First-principles data

With r2SCAN+SOC, we obtain for the (010) surface of CaPtAl (Pbcm) (15.1 Å film) a N(E) within ~0.2 eV of E_F of 0.348 states/eV per atom.

Calculations on the (101) surface plane of PtTe (No. 131) (3.4 Å film) with DFT-r2SCAN yield an E_surf of 0.8 J/m^2.

With DFT-r2SCAN, we obtain for the Mo_Sn defect in NaCl-type tin selenide (1 in 16) (remark: doubtful) an energy of substitution of 1.7 eV.

With B3PW91, we obtain for Li4HF3 (No. 221) a calculated largest E_g near the Fermi energy of 9.010 eV and a calculated E_LUMO − E_HOMO of 9.010 eV.

Calculations on SrCd2Ge2 (No. 139) with DFT-r2SCAN yield an atomic volume of 24 Å3/atom. In experiments on it, the volume is 24.18 Å³/atom (diffraction).

Calculations on the O_N defect in Hf4TiCN4 (No. 87) (1 in 16) with DFT-r2SCAN yield an energy of substitution of -1.3 eV.

Calculations on Cu3VSe3S (No. 160) with DFT-PBEsol yield a ΔE_f of -0.5 eV atom⁻¹.

Calculations on the (100) surface of PtPb2 (I4/mcm) (10.5 Å film) with HISS+SOC yield a N(E) within ~0.2 eV of E_F of 0.463 states/eV per atom.